In2Si2O7 (C2/m), wavelength: 248, thickness: 2000, diameter: 80, bias: 5, gap: HSE06, bands: semilocal | a photodiode's simulation (drift-diffusion, with HSE06's gap and AMSET on r2SCAN's bands) | PD bandwidth 0.57 GHz | QE at 248 nm 90 % | bandwidth-efficiency product 0.51 GHz | saturation current density J_sat 133.2 A/cm²
TlPbTa3O7(TeO3)F2 (No. 19), temperature: 300 | r2SCAN meta-GGA | largest principal value of the r2SCAN BTE lattice thermal conductivity tensor at 300 K 0.76 W/(m·K) | isotropic average of the lattice thermal conductivity tensor at 300 K without isotopic disorder (phonon Boltzmann equation, r2SCAN meta-GGA) 0.70 W/(m·K) | proportion of heat-carrying phonon scattering due to four-phonon interactions in an r2SCAN BTE calculation at 300 K 11.5 % | phonon MFP at 50% of cumulative κ_L at 300 K from the Boltzmann transport equation with r2SCAN 1.0 nm | κ_lat along the a axis at 300 K from the phonon Boltzmann equation in r2SCAN 0.62 W/(m·K) | phonon thermal conductivity along b at 300 K from r²SCAN Boltzmann transport calculations 0.76 W/(m·K)
NaTlS (No. 62) | DFT (PBEsol) | mean atomic volume 24 Å^3/atom
K2SiN2 (No. 72) | r2SCAN meta-GGA | mass per unit volume 2.71 g/cm3 | signed distance to the hull of all other phases (positive above) 6 meV atom⁻¹ | cohesive energy 3.90 eV per atom
PdSbAs (P213) | r2SCAN meta-GGA | mass per unit volume 8.13 g/cm3 | signed distance to the hull of all other phases (positive above) 11 meV atom⁻¹ | cohesive energy 3.51 eV per atom | electronic density of states at the Fermi level N(E_F) 0.25 per eV per atom
nickel monogermanide (NiGe) (No. 194), spin-orbit: if heavy | r2SCAN meta-GGA | electrical resistivity due to phonon scattering at 300 K along the least resistive direction 14.41 uOhm cm | ρ_max/ρ_min over crystal directions 1.68 | phonon-limited resistivity at 77 K from the Ziman formula (r2SCAN, including any spin-orbit correction) 3.52 uOhm cm | (1/ρ)(dρ/dT) of the phonon-limited resistivity at 300 K in r2SCAN with any SOC correction 0.346 % per K | electron transport relaxation time τ_tr at 300 K (Drude model, r2SCAN, incl. any SOC correction) 5.4 fs | Drude plasma frequency from r2SCAN, SOC-corrected where applicable 7.39 eV
LaTaO4 (C2/c) | HSEsol | mean atomic volume 13 Å^3/atom; vs experimental value: LaTaO4 (Cmc21): volume 13.72 Å³/atom (diffraction)
Sr2PtAs2 (Cmc21), temperature: 300 | derived from AMSET without the carriers' screening of phonons (r2SCAN's bands fitted to HSE06's, with spin-orbit coupling), and from the phonons' Boltzmann equation (r2SCAN+rVV10) | ZT_max (p-type, T = 600 K, κ_ph scaled from 300 K) 0.23
NaZnAs (No. 129), donors: 5, acceptors: 5, bias: 0.3 | HSE06 with spin-orbit coupling | theoretical excess of the smallest direct bandgap over the fundamental bandgap 0.00 eV | n-side electron DOS mass 0.19 m₀
MgRuGe (No. 107), temperature: 300 | Boltzmann equation in PET-MAD, on a structure that the potential relaxed and DFT didn't | isotropic average of the lattice thermal conductivity κ_l at 300 K from MLP-based BTE calculations 9.41 W/(m·K) | highest principal lattice thermal conductivity at 300 K from the Peierls–Boltzmann equation with a machine-learned force field 11.48 W/(m·K) | phonon thermal conductivity κ_ph in the direction where it is lowest, from the Boltzmann equation with an ML potential at 300 K 5.27 W/(m·K) | κ_L,max/κ_L,min at 300 K (MLIP, BTE) 2.18 | directionally averaged lattice thermal conductivity κ_L of the isotopically pure crystal at 300 K from the phonon BTE with an ML potential 9.87 W/(m·K) | mean relative phonon linewidth at 300 K (BTE, machine-learning potential) 1.01 %
Si7S4 (I-42m) | r2SCAN meta-GGA | net magnetization 0.0 Bohr magnetons per atom
TmBN2 (R-3m), temperature: 300 | Boltzmann equation in r2SCAN | r2SCAN BTE lattice thermal conductivity at 300 K, averaged over x, y and z 33.26 W/(m·K) | lowest directional κ_L at 300 K (r2SCAN) 28.5 W/(m·K) | ratio of largest to smallest principal lattice thermal conductivity at 300 K from the phonon Boltzmann equation at the r²SCAN level 1.50 | mean relative spectral width of the phonon modes at 300 K from Boltzmann transport theory at the r²SCAN level 1.13 % | relative coherence contribution to the lattice thermal conductivity at 300 K (BTE, r2SCAN) 0.40 %
LiPt5Cu2Zn2H2 (No. 123) | DFT (PBEsol) | E_f -0.3 eV per atom
TiMo6S8 (No. 1) | HSE06 hybrid DFT | theoretical direct band gap 0.88 eV | theoretical E_gap with SO coupling 0.75 eV
elemental potassium (K) (No. 194) | r2SCAN meta-GGA | incompressibility 3 GPa; vs experimental value: K (phase not stated): bulk modulus 3.2 GPa (measurement temperature between 1 and 300 K)
RbPrCdS3 (No. 186), carriers: electrons | PBEsol, with the gap widened to HSE06's (remark: 4f levels left out) | ion-clamped dielectric constant (E_g increased to the HSE06 value) 4.7 | static dielectric constant ε_0 with a scissor correction to the HSE06 gap 12.7